DFT results

compound, symmetry, case, method, remark, result, observed
SrB2SiO6, No. 148, -, MACE-MPA-0 (machine-learned potential), -, E_f -2.83 eV/atom, -
MoP, P-6m2, +1.2% shear strain between [11-20] and [0001], r2SCAN meta-GGA, -, N(E) within ~0.2 eV of E_F 0.376 states/eV per atom; average band velocity magnitude at E_F 6.362 10⁵ m/s; E_strain 1.116 meV per atom; τ_shear 2.082 GPa, -
ilmenite CdSnO3, R-3, -, DFT (PBEsol), -, lowest zone-centre optic mode frequency (negative when imaginary) 102.7 cm⁻¹, -
VSn2Se4Te2, No. 12, -, r²SCAN+rVV10, not the ground state, E_f -0.41 eV/atom, -
InGaS2, No. 8, -, HSEsol, -, computed bandgap 2.15 eV, -
Hg4CdSe4Te, Imm2, -, r2SCAN meta-GGA, -, computed bandgap 0.00 eV, -
ZrIr2, No. 65, -, MACE-MPA-0 (machine-learned potential), -, average volume per atom 16.6 Å^3/atom, ZrIr2 (Fd-3m): volume 16.61 Å³/atom (diffraction)
Mg4ZnAl, No. 97, -, SCAN, -, average volume per atom 20.0 Å^3/atom, -